First-principles data

Compound  Symmetry  Case  experiment  Theory  Remark  Result
intermetallic TiNb2Cu  P4mm  -  -  PET-OMat-S (machine-learned potential)  -  volume per atom 16.5 Å^3/atom
intermetallic TiMoCo3Al3  P-4m2  -  -  DFT (PBEsol)  -  density of states within about 0.2 eV of the Fermi energy 0.699 states/eV per atom
Cd2Be3Se5 (cadmium beryllium selenide)  I-4m2  -  -  MACE-MPA-0 (machine-learned potential)  -  compression modulus 61 GPa
ErIrSi3  I4mm  -  -  PBEsol+SOC  -  density of states within about 0.2 eV of the Fermi energy 1.348 states/eV per atom; highest spin magnetic moment among all atomic sites 2.353 Bohr magnetons; largest single-atom μ_orb (magnitude) 3.600 Bohr magnetons
Zr5In2Cd  I4/mmm  -  -  PET-OMat-S (machine-learned potential)  -  formation enthalpy -0.20 eV/atom
FeB (iron boride)  Pnma  -  density 6.75 g/cm³, a = 5.502, b = 2.948, c = 4.06 Å (300 K, diffraction, on the paper's own axes)  DFT (PBEsol)  -  mass per unit volume 7.156 g/cm³; average nearest-neighbour interatomic distance 1.955 Å; a-axis length 5.319 Å; lattice parameter b 2.939 Å; length of lattice vector c 3.958 Å; average distance from the Fe site to its 7 nearest neighbors 2.120 Å
intermetallic InAu2Bi  Pmma  -  -  DFT (r2SCAN)  -  mass per unit volume 12.27 g/cm³; average nearest-neighbour interatomic distance 2.871 Å
β-SnS  Cmcm  +1% isotropic strain within the (001) plane  unstrained SnS (herzenbergite, Pnma): band gap 1.1 eV (indirect)  hybrid DFT (HSE06)  -  calculated energy band gap 0.71 eV
LaAlO3 (lanthanum aluminum oxide)  P3m1  -  LaAlO3 (perovskite, R-3c): band gap 5.6 eV  revTPSS  -  calculated energy band gap 2.24 eV
TaTiW2Si4C8  Cm  -  -  PET-OMAD-S (machine-learned potential)  -  compression modulus 212 GPa
ordered Mg0.25Cd0.5Zn0.25Te  R3m  -  -  DFT (LDA)  doubtful: it includes the strain energy of another functional's geometry  formation enthalpy -0.39 eV/atom
NiPtF6 (nickel platinum fluoride)  P312  -  -  PET-OMat-S (machine-learned potential)  -  single-crystal elastic constant C44 46.67 GPa; Poisson's ratio (Hill) 0.294; isotropic aggregate V_P 4.233 km/s; v_t (polycrystal) 2.285 km/s; θ_D^el 329.7 K
Sc2NAs  R-3m  -  -  MACE-MPA-0 (machine-learned potential)  -  frequency of the lowest Γ-point optical mode (negative values denote imaginary frequencies) 151.6 cm-1
intermetallic Ni8AuCuSn2  P3m1  -  -  DFT (PBEsol)  -  formation enthalpy -0.07 eV/atom
intermetallic NiPtAl2  P4/mmm  -  -  DFT (PBEsol)  -  density of states within about 0.2 eV of the Fermi energy 0.415 states/eV per atom; ⟨v_F⟩ 6.588 10⁵ m/s
RuBi4Cl2 (ruthenium bismuth chloride)  I4/m  -  -  rev-vdW-DF2  doubtful  hole effective mass m_h* harmonically averaged over directions 2.263 m₀
TiCuAgF8 (titanium copper silver fluoride)  P3m1  external pressure of 8 GPa  -  DFT (PBEsol)  doubtful  volume per atom 11.8 Å^3/atom
KBaP  F-43m  -2.4% biaxial strain in the (110) plane  -  rSCAN  -  CBM effective mass 0.27 m₀
Mn2Ni3  R-3m  -2.4% biaxial strain in the (10-10) plane  -  SOGGA11  doubtful  density of states within about 0.2 eV of the Fermi energy 1.671 states/eV per atom; highest spin magnetic moment among all atomic sites 0.391 Bohr magnetons
Hf8Ni4As3P  Cm  +1.5% biaxial strain in the (001) plane  -  SevenNet-l3i5 (machine-learned potential)  -  E(ε) − E(0) 3.592 meV atom⁻¹; avg. in-plane stress (+ = tension) 2.238 GPa
WV2Ge2Si4  C2/m  -  -  PET-MAD-S 1.6 (machine-learned potential)  -  formation enthalpy -0.22 eV/atom
Sc5In4Ge (scandium indium germanide)  P4/mmm  +1.5% isotropic strain within the (110) plane  -  PET-OMat-S (machine-learned potential)  -  volume per atom 22.2 Å^3/atom
CaInBr3 (calcium indium bromide)  R3m  cell parameters taken from CaInCl3  -  GW (G0W0@r2SCAN)  -  calculated energy band gap 5.30 eV
GaB3N2P2  -  freestanding sheet  -  DFT (r2SCAN)  doubtful  valence band maximum below the vacuum level 5.31 eV
SbSeI  Pnma  +2.25% biaxial strain in the (001) plane, other dimensions held  -  rev-vdW-DF2  -  E(ε) − E(0) 4.403 meV atom⁻¹; avg. in-plane stress (+ = tension) 0.955 GPa
Cs2ZnI4 (cesium zinc iodide)  P2_1/m  cell parameters taken from Cs2CdI4  -  DFT (r2SCAN)  -  calculated min. direct gap 3.790 eV
CsClF2  P63/mmc  -  -  DFT (r2SCAN)  -  single-crystal elastic constant C11 22.75 GPa; single-crystal elastic constant C12 14.48 GPa; single-crystal elastic constant C13 10.47 GPa; single-crystal elastic constant C33 11.06 GPa; single-crystal elastic constant C44 -1.26 GPa
Bi6Se4S2Te3  P-1  -  -  r2SCAN+D3(BJ)  -  calculated min. direct gap 1.171 eV
NbMo3CN3  P3m1  -  -  DFT (LDA)  -  density of states within about 0.2 eV of the Fermi energy 0.346 states/eV per atom
POF  P2_1  -  -  M08-SO  -  calculated energy band gap 8.01 eV
VPd6In  P4/mmm  -  -  hybrid DFT (HSE06)  doubtful: the run may have ended in a false, metastable or unconverged electronic or spin state  frequency of the lowest Γ-point optical mode (negative values denote imaginary frequencies) -262.0 cm-1
VNiSb  P63/mmc  -  -  DFT (r2SCAN)  doubtful  Voigt–Reuss–Hill shear modulus 57.50 GPa; VRH-averaged elastic modulus E 149.7 GPa; ω_max(Γ) of the simulation cell 261.2 cm-1; Poisson's ratio (Hill) 0.302; isotropic aggregate V_P 4.866 km/s; v_t (polycrystal) 2.591 km/s